| Formula | Space group | Functional | Result | experiment |
|---|---|---|---|---|
| zircon VTbO4 | - | revPBE+D3 | orientation-averaged shear modulus G 48.3 GPa; orientation-averaged Young's modulus 129 GPa; isotropic Poisson's ratio 0.337; single-crystal elastic constant C11 244 GPa; single-crystal elastic constant C12 45.2 GPa; single-crystal elastic constant C13 82.1 GPa | C11 240 GPa, C12 55 GPa |
| gamma-Ni31Si12 | - | MS2 | average volume per atom 10.6 A^3/atom | volume 11.01 Å³/atom (diffraction) |
| inverse spinel In2MgS4 | Imma | HSE06 | K_0 75 GPa | - |
| rocksalt EuSe | - | optB88-vdW | total magnetic moment per atom 3.49 μ_B/atom | saturation moment per atom 3.35 μB (0 K) |